How well do first-principles methods describe LaTmS3 (Pnma)?

Volume: calculated: r2SCAN 23.46 Å³/atom | lab: 23.19 Å³/atom (193 K, diffraction)